DFT results

Crystal; Space group; Case; lab value; Method; Remark; Result
Au₅Al₂; C2/c; fixed Cd₅Al₂ cell; -; WC; -; average DOS within approximately ±0.4 eV of the Fermi level 0.339 states/eV per atom
CaIrO3; P6322; at 4 GPa; CaIrO3 (Cmcm) at ambient pressure: volume 11.34 Å³/atom (diffraction); DFT (r2SCAN); -; volume 13 Å³/atom
beryllium sulfide (BeS); P3̄m1; -; BeS (F-43m): band gap 5.5 eV; GLLB-SC; -; calculated energy band gap 5.7 eV
AgCdHgBSe4; I-4; +1% uniaxial strain along [100]; -; TASK; -; calculated energy band gap 0.8 eV
InGa₆As₅P₂; Imm2; -; -; PET-MAD-S 1.6 (machine-learned potential); -; bulk modulus B_0 65 GPa
Hf2N; P42/mnm; -; -; rev-vdW-DF2; -; volume 15 Å³/atom
Ti₆O; P3̄1c; (101̄0) biaxial strain, ε = +2.4%; -; SevenNet-0 (machine-learned potential); -; "total energy per atom referenced to zero strain 8.185 meV atom⁻¹; average in-plane normal stress (+ tensile, − compressive) 3.648 GPa"
Ir₂AgZn₅; I4/mmm; -0.5% [100] uniaxial strain; -; MS0; -; average DOS within approximately ±0.2 eV of the Fermi level 0.363 states/eV per atom
ZrMoGaC; P3m1; -; -; DFT (PBEsol); -; ΔE_f -0.5 eV per atom
Mo₂FeGaN; P4/mmm; fixed Cr₂FeGaN cell; -; PET-OMat-S (machine-learned potential); -; "C44 150.2 GPa; isotropic Poisson ratio (VRH) 0.320; aggregate compressional wave velocity V_P 8.077 km/s; S-wave velocity of the polycrystalline material 4.159 km/s; Θ_D (elastic) 622.7 K"
Tl4O5Te; I4/m; -; -; DFT (PBEsol); -; harmonic mean of the directional hole effective masses 0.862 m_0
MgZnLa₂In₂; Cmme; -; -; PET-OMat-S (machine-learned potential); -; "modulus of rigidity (Hill average) 16.75 GPa; Hill Young's modulus E_H 44.51 GPa; largest normal-mode wavenumber at the simulation cell's Brillouin-zone center 255.9 1/cm; energy relative to the ordered Immm structure 9.253 meV atom⁻¹; isotropic Poisson ratio (VRH) 0.329; aggregate compressional wave velocity V_P 3.336 km/s"
CaAuBi; P4/nmm; -; -; hybrid DFT (HSE06); -; calculated energy band gap 0.0 eV
Cs₄BiSbO₅; Cm; -; -; DFT (r2SCAN); -; volume 28 Å³/atom
Pb₂HfTiO₆; P4/mmm; ordered, space group P4/mmm, 67% unlike pairs; -; DFT (PBEsol); -; volume 13 Å³/atom
TiZrVTe₆; Cm; (001) biaxial strain, ε = +0.8%; -; hybrid DFT (HSE06); -; "average DOS within approximately ±0.2 eV of the Fermi level 0.186 states/eV per atom; spin polarization around the Fermi energy 8.30 %; maximum local spin moment 1.981 μB"
SrMoS₃; Pm3̄m; under an applied pressure of 6 GPa; -; HSE03; -; average DOS within approximately ±0.2 eV of the Fermi level 0.424 states/eV per atom
V2Si; I4/mcm; -; -; AM05; doubtful: it includes the strain energy of another functional's geometry; ΔE_f -0.5 eV per atom
CrHgTe₄; P2/m; -; -; hybrid DFT (HSE06); -; calculated energy band gap 0.0 eV
Ga2TaSbO8; Cmmm; at 3 GPa; -; hybrid DFT (HSE06); -; "cell parameter a 6.393 Å; lattice parameter b 6.584 Å; unit-cell parameter c 6.097 Å; calculated density 7.377 g cm⁻³; mean NN distance 1.966 Å; shortest Ga–neighbor distance in the first coordination shell 1.965 Å"
Hf3Ru4N7; C2/m; -; -; r2SCAN+SOC; doubtful: it includes the strain energy of another functional's geometry; ΔE_f -0.6 eV per atom
NiTa2F12; P-1; -; -; r2SCAN+rVV10; -; maximum local spin moment 1.775 μB
FeCo₂Al₃; P4/mmm; -; -; DFT (PBEsol); -; magnetic moment per atom 0.1 μ_B/atom
Nb₃Ni₄; I4/mmm; -; -; MACE-MPA-0 (machine-learned potential); -; "modulus of rigidity (Hill average) 56.81 GPa; Hill Young's modulus E_H 152.3 GPa; C11 182.1 GPa; C12 151.3 GPa; C13 124.8 GPa; C33 279.7 GPa"